DFT results

crystal & symmetry & case & experiment & functional & V/N [Å³ per atom] \\
\hline
ScGaN2 & P4/mmm & +3% biaxial strain in the (001) plane & - & PBE & 11.2 \\
nickel disilicide (NiSi2) & Fm-3m & -1% uniaxial strain along [001] & unstrained NiSi2 (Fm-3m): volume 13.17 Å³/atom (diffraction) & GFN1-xTB (tight binding) & 15.0 \\
HfVS4 & P-6m2 & no spin & - & PBE+D3(BJ) & 18.8 \\
MgSn5As4 & P-42m & - & - & PET-OMAD-S (machine-learned potential) & 29.4 \\